Gd2Pd2Pb (P4/mbm): calculated and measured properties

### Lattice constant c
| source | value | notes |
|---|---|---|
| lab | 3.721 Å | diffraction |
| PBEsol | 3.707 Å | calculated |
| PBE+U | 3.713 Å | calculated |

### Volume
| source | value | notes |
|---|---|---|
| lab | 22.54 Å³/atom | diffraction |
| PBE+U | 23.53 Å³/atom | calculated |
| PBEsol | 22.19 Å³/atom | calculated |
| PET-OMat-S (machine-learned potential) | 23.46 Å³/atom | calculated |
| PBE | 23.42 Å³/atom | calculated |
| r²SCAN | 22.88 Å³/atom | calculated |

### Lattice constant a
| source | value | notes |
|---|---|---|
| lab | 7.783 Å | diffraction |
| PBE+U | 7.96 Å | calculated |
| PBEsol | 7.737 Å | calculated |